Crystal, Space group, System, Functional, Volume [Å3/atom], observed
SnSi3C4, "P-43m, No. 215", -, DFT (LDA), 11.2, -
Ag3Cu5O4, "Cm, No. 8", -, DFT-PBEsol, 14.1, -
Zn3Ge2, "P4/mbm, No. 127", -, DFT-PBE, 18.2, -
Nb5C6, P63/mcm, -, DFT-PBE, 12.0, -
Al4Br7, R-3m, -, DFT-r2SCAN, 32.2, -
BaHg2P2, "I4/mmm, No. 139", -, PET-MAD-S 1.6 (machine-learned potential), 26.4, -
Hg3SSeTe, "P3m1, No. 156", under biaxial strain of +0.8% in the (0001) plane, revPBE, 32.5, -
AgIn2, "R3m, No. 160", at 1 gigapascals, DFT-PBE, 23.3, AgIn2 (I4/mcm) at ambient pressure: volume 22.17 Å³/atom (diffraction)